Calculated properties

Compound, Space group, Case, Functional, Remark, Result, experiment
orthorhombic Ba2 Ge2 Te5, Pna21, -, r2SCAN+rVV10, -, computed bandgap energy 0.97 eV, -
orthorhombic Co2Si, -, -, "r2SCAN, for its lowest face", -, E_surf 2.08 J m-2; electron work function 4.83 eV, -
orthorhombic Au1 Mg1 Pt4, Cmmm, (1 3 1)-oriented surface, r²SCAN, "on (131), nearest to Pt", "energy of dissociatively adsorbed CH4 with adjacent fragments, using the r²SCAN functional 0.12 eV", -
rhombohedral Br2 La2 N1, R-3m, -, r2SCAN+rVV10, -, V/N 26.2 A^3/atom, -
Fe6Co, R-3m, -, r²SCAN, -, total magnetic moment per atom 2.50 μB per atom, -
layered hexagonal MgMoN2, -, -, HSE, -, computed Eg (direct) 2.38 eV; computed band gap with SOC 1.26 eV, -
Cs2NaSbCl6 double perovskite, -, -, r2SCAN+rVV10, -, total magnetic moment per atom 0.00 μB per atom, -
orthorhombic Hg1 O4 S1, Pmn21, -, HSE, -, computed bandgap energy 3.22 eV, "band gap = 4.13 eV (298 K, UV-Vis-NIR transmittance)"